Simulation summary

Q: What does LDA give for zincblende HgSe (-1.2% (001) biaxial strain)?
A: The calculated band gap is 0.0 eV.
Measurements on unstrained HgSe (F-43m) find a band gap of 0.0 eV (zero-gap material).

Q: What does PBEsol give for alpha-quartz SiO2 [P3221] (remark: doubtful: it includes the strain energy of another functional's geometry)?
A: The formation energy is -2.9 eV/atom.
Experimentally, it has a formation enthalpy of -910.94 kJ/mol (alpha, 298 K).

Q: What does PBEsol give for Y2AuCuSb4 [P-4m2] (+1% biaxial strain in the (001) plane)?
A: The calculated band gap is 0.0 eV.

Task: estimate the PBE result for IrNa4O4 [I4/m] (remark: without LO-TO splitting).
Answer: highest zone-center phonon 684 cm-1

Q: What does PBEsol give for Sn3GeTe4 [R3m] (-2.4% uniaxial strain along [11-20])?
A: The lattice constant a is 8.768 Å, the lattice constant c is 11.01 Å, the density is 6.482 g/cm³, the mean distance to the nearest neighbour is 2.944 Å, the shortest distance from Ge to its first shell of neighbours is 2.847 Å and the longest distance from Ge to its first shell of neighbours is 2.869 Å.

Task: estimate the PBE result for CsCl-type CoSi [Pm-3m] (+3.6% biaxial strain in the (111) plane).
Answer: volume 11 Å³/atom

Task: estimate the LDA result for CoCu2Ni [Cmmm].
Answer: density of states within about 0.2 eV of the Fermi level 1.296 states/eV per atom, mean Fermi velocity 2.324 10⁵ m/s, spin polarisation near the Fermi level -66.91 % and largest spin moment on one atom 1.565 μB

Q: What does PET-OMAD-S (machine-learned potential) give for GeMg4N8Si2Sn [P1]?
A: The shear modulus (Hill average) is 83.80 GPa, the Young's modulus (Hill average) is 212.6 GPa, the Poisson's ratio (Hill average) is 0.269, the longitudinal speed of sound in a polycrystal is 8.094 km/s, the transverse speed of sound in a polycrystal is 4.552 km/s and the elastic Debye temperature is 663.8 K.

Task: estimate the PBE+U result for trirutile NiO6Ta2.
Answer: volume 12 Å³/atom
Experiment gives it a volume of 11.33 Å³/atom (diffraction).

Task: estimate the PBE result for galena (PbS) [Fm-3m] (shear strain of +2.4% between the [001] and [110] directions).
Answer: energy relative to the unstrained cell 0.980 meV/atom and shear stress 0.482 GPa

Task: estimate the LDA result for Ge2Pt [Cmce].
Answer: density of states within about 0.4 eV of the Fermi level 0.320 states/eV per atom

Task: estimate the PBE result for 3C-AlN (remark: doubtful: it includes the strain energy of another functional's geometry).
Answer: energy relative to the wurtzite structure 21.44 meV/atom

Q: What does LDA give for MoP [Pnma]?
A: The volume is 14 Å³/atom.
In experiments on MoP (P-6m2), the volume is 14.35 Å³/atom (diffraction).

Q: What does PBE give for In2P3 [C2/m]?
A: The volume is 25 Å³/atom.

Task: estimate the HSEsol result for Sb4S3Te3 [C2/m] (+2% biaxial strain in the (001) plane) (remark: doubtful: the step to a band edge, which was taken from another method's bands, may not hold here).
Answer: calculated band gap 0.0 eV

Q: What does PBE give for BGaIn2P4 [Pm] (shear strain of +4.5% between the [010] and [001] directions)?
A: The calculated smallest direct gap is 0.228 eV.

Q: What does PBE give for CoCu3 [P4/mmm]?
A: The density of states within about 0.2 eV of the Fermi level is 0.714 states/eV per atom, the mean Fermi velocity is 3.774 10⁵ m/s, the spin polarisation near the Fermi level is -56.54 % and the largest spin moment on one atom is 1.657 μB.

Q: What does PBEsol+D3(BJ) give for As2In3P [Imm2]?
A: The volume is 27 Å³/atom.

Task: estimate the PBE result for Co4LuSn2 [P4_2/mnm].
Answer: largest spin moment on one atom 1.370 μB

Task: estimate the revPBE result for AlCd2NbS6 [R3] (remark: doubtful: it includes the strain energy of another functional's geometry).
Answer: formation energy -0.7 eV/atom

Q: What does SCAN give for L12 PtFe3 [Pm-3m]?
A: The density of states within about 0.2 eV of the Fermi level is 0.963 states/eV per atom, the mean Fermi velocity is 3.084 10⁵ m/s, the spin polarisation near the Fermi level is -78.52 % and the largest spin moment on one atom is 3.031 μB.
Experiment gives PtFe3 (Pm-3m) an ordered moment of 2.7 μB (for Fe).

Q: What does PBE give for O2SeY2 [P-3m1] (uniaxial [0001] strain of +2%, laterally clamped)?
A: The calculated smallest direct gap is 2.311 eV.

Task: estimate the SevenNet-0 (machine-learned potential) result for rocksalt AsLa.
Answer: volume 30 Å³/atom
Experimentally, it has a volume of 29.09 Å³/atom (diffraction).

Q: What does PBEsol give for ilmenite-type CoMnO3 (+1.6% biaxial strain parallel to (0001), zero out-of-plane strain) (remark: not the ground state)?
A: The magnetic moment is 1.2 μB/atom.
As measured, unstrained CoMnO3 (ilmenite, R-3) has a saturation moment per atom of 0.144 μB (extrapolated to 0 K and infinite field).

Task: estimate the PBEsol result for CO4Si [I4_1md] (under uniaxial strain of +2.4% in the [110] direction).
Answer: electron effective mass 0.48 m_e

Q: What does HSE06@PBE give for matlockite ClFPb (under uniaxial strain of -3% in the [001] direction)?
A: The calculated band gap is 4.5 eV.
Measurements on unstrained ClFPb (P4/nmm) find a band gap of 5.2 eV (single crystal, reflection spectroscopy).

Q: What does PBE give for HfNi3Zr2 [Amm2] (uniaxial [100] strain of +3.6%, laterally clamped)?
A: The mean distance to the nearest neighbour is 2.698 Å, the shortest distance from Zr to its first shell of neighbours is 2.720 Å and the longest distance from Zr to its first shell of neighbours is 2.784 Å.

Task: estimate the r2SCAN result for vacancy-ordered double perovskite Cs2I6Sn (remark: without LO-TO splitting).
Answer: highest zone-center phonon 159 cm-1

Task: estimate the r2SCAN result for AlBN2 [P-4m2] (-1% biaxial strain in the (100) plane).
Answer: energy relative to the unstrained cell 3.677 meV/atom and mean in-plane stress, positive in tension -7.120 GPa

Q: What does LDA give for Se2V [P-3m1] (lattice fixed to that of SnSe2)?
A: The density of states within about 0.2 eV of the Fermi level is 1.180 states/eV per atom, the spin polarisation near the Fermi level is 83.69 % and the largest spin moment on one atom is 1.290 μB.

Task: estimate the PBE+D3(BJ) result for Ga2GeO7Si [Cm] (remark: doubtful).
Answer: hole mass (harmonic mean over directions) 2.100 m_e

Task: estimate the PBE result for Co3Mn3S8 [R-3m] (+2.4% (0001) biaxial strain).
Answer: magnetic moment 0.4 μB/atom